SiO2 (Pna21) was studied in PBEsol, where its volume per atom equals 15.0 Å^3/atom. In experiments on SiO2 (P3121), the volume is 12.58 Å³/atom (diffraction).